First-principles data

Within DFT (r2SCAN), orthorhombic Ho3GaO6 [Cmc21] is found to have a volume of 13.0 Å³ per atom. In experiments on Ho3GaO6 (Cmc21), the volume is 13.25 Å³/atom (diffraction).
a (211)-oriented cubic Ta2TcOs surface [Fm-3m] was studied in DFT (r2SCAN), where its work function equals 4.12 eV.
stannite Cu2HgGeTe4 [I-42m] (start: HSE06) was studied in G0W0@HSE06, where its least direct gap by G0W0 from HSE06 equals 0.33 eV and its excess of the least direct gap over the band gap by G0W0 from HSE06 equals 0.01 eV.
Within r2SCAN+rVV10, orthorhombic ErCoGa [Pnma] is found to have an energy of formation of -0.50 eV per atom.